First-principles data

We ran DFT-LDA on Al$_{5}$PSb$_{4}$ (R3m) ((0001)-plane biaxial strain: +1%) (remark: doubtful: the gap is so narrow that the bands may be inverted) and found that its electron effective mass is 0.13 m_e.
When Al$_{3}$FeNi$_{2}$ (P4/mmm) is calculated with DFT (r2SCAN), the calculated band gap is 0.0 eV.
When F$_{6}$HfInNa (P312) is calculated with HSE06+BSE, the binding energy of the lowest direct exciton is 1.142 eV, the energy of the lowest bright exciton is 4.413 eV and the refractive index at 589 nm with excitons is 1.754.
When BaGa$_{6}$Ir (P4/mmm) is calculated with DFT-LDA, the calculated band gap is 0.0 eV.
We ran hybrid DFT (HSE06) on Sc2SnN3 (P-3m1) and found that its density of states within about 0.2 eV of the Fermi level is 0.182 states/eV per atom.
When stannite Cu$_{2}$HgS$_{4}$Sn ((001)-plane biaxial strain: -3%) is calculated with PET-OMat-S (machine-learned potential), the volume is 21 Å³/atom.
We ran DFT (PBEsol) on CuFe$_{6}$Ni$_{7}$ (P4/mmm) (at p = 1.5 GPa) and found that its density of states within about 0.4 eV of the Fermi level is 0.889 states/eV per atom, its spin polarisation near the Fermi level is -21.23 % and its largest spin moment on one atom is 2.479 μB.
We ran DFT (PBEsol) on O$_{4}$ScY (Cm) (remark: doubtful) and found that its electron effective mass is 5.20 m_e.
We ran DFT (r2SCAN) on AsCa (P$\bar{6}$2m) (ε_[0001] = -0.5%, uniaxial) and found that its energy relative to the unstrained cell is 0.212 meV/atom and its uniaxial stress, positive in tension is -0.479 GPa.
When Co$_{5}$NbNiTi (Pmm2) (constrained to the TiNbCo$_{5}$Al lattice) is calculated with DFT-LDA, the magnetic moment is 0.0 μB/atom.
When S$_{2}$Ta (R$\bar{3}$m) is calculated with HSE06+D3(BJ), the density of states within about 0.2 eV of the Fermi level is 0.380 states/eV per atom.
When Co$_{6}$IrPtSi$_{4}$ (Pm) ((001)-plane biaxial strain: -1%) is calculated with DFT (PBEsol), the lattice constant a is 5.078 Å, the lattice constant b is 3.694 Å, the lattice constant c is 7.152 Å, the density is 10.56 g/cm³, the mean distance to the nearest neighbour is 2.291 Å and the shortest distance from Ir to its first shell of neighbours is 2.374 Å.
When hcp Fe (P63/mmc) (+2% uniaxial strain along [1-100]) is calculated with EAM (force field), the energy relative to the unstrained cell is 0.705 meV/atom and the uniaxial stress, positive in tension is 1.088 GPa.
When LiScSe$_{2}$ (P3m1) is calculated with PET-OMat-S (machine-learned potential) (remark: without LO-TO splitting), the highest zone-center phonon is 353 cm-1.
When CdGe$_{2}$I$_{2}$O$_{2}$ (C2/m) is calculated with r2SCAN+rVV10, the hole mass (harmonic mean over directions) is 0.613 m_e.
Experiment gives unstrained LaFeO3 (orthorhombic perovskite, Pnma) an ordered moment of 4.6 μB (for Fe). When LaFeO3 (Imma) (+1.6% biaxial strain in the (001) plane) is calculated with DFT (r2SCAN), the density of states within about 0.2 eV of the Fermi level is 0.136 states/eV per atom, the spin polarisation near the Fermi level is -35.79 %, the largest spin moment on one atom is 4.056 μB, the energy relative to the unstrained cell is 5.137 meV/atom and the mean in-plane stress, positive in tension is 4.242 GPa.
When GaHS (P1) is calculated with evGW@r2SCAN, the calculated band gap is 4.1 eV.
We ran SCAN on MnAu4CuGa2 (P4/mmm) (remark: not the ground state) and found that its magnetic moment is 0.5 μB/atom.
We ran DFT (PBEsol) on BaSe (P63/mmc) and found that its electron effective mass is 0.54 m_e.
When C$_{10}$H$_{15}$N$_{3}$O$_{8}$ (P1) (at p = 2 GPa) is calculated with HSE06+D3, the lattice constant a is 5.023 Å, the lattice constant b is 7.656 Å, the lattice constant c is 8.004 Å, the density is 1.799 g/cm³, the mean distance to the nearest neighbour is 1.102 Å and the shortest distance from N to its first shell of neighbours is 1.024 Å.
We ran hybrid DFT (HSE06) on AlB$_{2}$N$_{2}$P (P3m1) (at p = 6 GPa) and found that its change in volume is -2.571 %.
When NaMnVF6 (P312) is calculated with DFT (r2SCAN), the formation energy is -3.1 eV/atom.
We ran DFT (PBEsol) on FeMn$_{2}$Ni$_{8}$Pt (Cm) ((100)-plane biaxial strain: -0.8%) and found that its density of states within about 0.4 eV of the Fermi level is 0.901 states/eV per atom, its spin polarisation near the Fermi level is -3.55 %, its largest spin moment on one atom is 3.191 μB, its energy relative to the unstrained cell is 1.906 meV/atom and its mean in-plane stress, positive in tension is -3.386 GPa.
We ran DFT (PBEsol) on Li$_{5}$MnPt$_{6}$ (Immm) (FM) and found that its density of states within about 0.4 eV of the Fermi level is 0.486 states/eV per atom, its spin polarisation near the Fermi level is 22.62 % and its largest spin moment on one atom is 3.429 μB.
We ran DFT (r2SCAN) on Ge$_{5}$SiSn$_{6}$ (P3m1) ((0001)-plane biaxial strain: -1.6%) (remark: doubtful) and found that its energy relative to the unstrained cell is 5.620 meV/atom.
When Ga3Al2P4As (R3m) (+0.5% biaxial strain in the (0001) plane) is calculated with GFN1-xTB (tight binding), the volume is 22 Å³/atom.
We ran DFT (PBEsol) on BaFScTe$_{2}$ (P4/mmm) (remark: without LO-TO splitting) and found that its highest zone-center phonon is 327 cm-1.
We ran hybrid DFT (HSE06) on GaLi$_{7}$ (P$\bar{1}$) and found that its elastic Debye temperature is 352.5 K.
We ran hybrid DFT (HSE06) on In2AlN2As (Cm) and found that its calculated band gap is 0.0 eV.
When Fe$_{4}$InTi (F$\bar{4}$3m) is calculated with AM05 (remark: doubtful), the calculated band gap is 0.0 eV.
We ran RPA@r2SCAN on AgRu (R$\bar{3}$m) (remark: doubtful: it includes the strain energy of another functional's geometry) and found that its formation energy is 0.5 eV/atom.
When MnS$_{3}$Sn (P2$_{1}$/m) is calculated with PET-OMat-S (machine-learned potential) (remark: without LO-TO splitting), the highest zone-center phonon is 324 cm-1.